First-principles data

According to r2SCAN+rVV10, TaMnFe3Ge (P63mc) has a cell volume per atom of 12.9 Å³/atom.
At the DFT (r2SCAN) level, SrMn2As2 (Pnma, No. 62) shows a cell volume per atom of 22.5 Å³/atom.
According to r2SCAN+rVV10, LiMgZnAlTe4 (I-4) has a cell volume per atom of 30.0 Å³/atom.
According to hybrid DFT (HSE06), Cs2TlInS4 (C2, No. 5) has a cell volume per atom of 37.4 Å³/atom.
At the DFT (r2SCAN) level, Gd3O4 (P21/c) shows a cell volume per atom of 17.1 Å³/atom.
At the DFT (r2SCAN) level, CaY2O4 (Fd-3m) shows a cell volume per atom of 15.8 Å³/atom.
At the DFT (r2SCAN) level, Ca2CuZnSn2 (P3m1) shows a cell volume per atom of 23.1 Å³/atom.
According to DFT (r2SCAN), In2Ta2O5 (P2_1/c, No. 14) has a cell volume per atom of 15.7 Å³/atom.
According to r2SCAN+U, ZrTiO3 (R-3m, No. 166) has a cell volume per atom of 11.4 Å³/atom.
According to r2SCAN+U+rVV10, Ba4YZnRuMoO12 (Pmmn, No. 59) has a cell volume per atom of 13.8 Å³/atom.
At the r2SCAN+rVV10 level, KYMo2O8 (Pbcn, No. 60) shows a cell volume per atom of 15.0 Å³/atom.
At the DFT (r2SCAN) level, cubic perovskite strontium chromite (Pm-3m, No. 221) (treated as non-magnetic) shows a cell volume per atom of 10.8 Å³/atom.
According to r2SCAN+rVV10, FeTa2Te6 (C2/m, No. 12) has a cell volume per atom of 28.0 Å³/atom.
According to r2SCAN+U, SrFe5OsO11 (Pnma, No. 62) has a cell volume per atom of 11.0 Å³/atom.
According to r2SCAN+rVV10, CrHfNSe2 (P2_1/m, No. 11) has a cell volume per atom of 17.4 Å³/atom.
According to r2SCAN+U, In2MoO5 (P1) has a cell volume per atom of 12.5 Å³/atom.
At the r2SCAN+rVV10 level, Cd2AsSe4F (P2_1, No. 4) shows a cell volume per atom of 25.1 Å³/atom.
At the DFT (r2SCAN) level, Ti2MoCr (C2/m, No. 12) shows a cell volume per atom of 15.5 Å³/atom.
According to r2SCAN+U, Co3O2(BO3) (Pbam, No. 55) has a cell volume per atom of 9.2 Å³/atom. Measurements on Co3O2(BO3) (Pbam) find a volume of 9.47 Å³/atom (diffraction).
At the DFT (r2SCAN) level, YZnON (P3m1, No. 156) shows a cell volume per atom of 13.4 Å³/atom.
According to r2SCAN+rVV10, InGaS3 (Cmc2_1, No. 36) has a cell volume per atom of 22.3 Å³/atom.
According to DFT (r2SCAN), InVO4 (indium vanadate) (P3_121, No. 152) has a cell volume per atom of 16.7 Å³/atom. When InVO4 (Cmcm) is measured, the volume is 13.53 Å³/atom (diffraction).
According to DFT (r2SCAN), YFeCo4 (F-43m, No. 216) has a cell volume per atom of 13.6 Å³/atom.
According to DFT (r2SCAN), ScTi2Mn (P4/nmm, No. 129) has a cell volume per atom of 17.2 Å³/atom.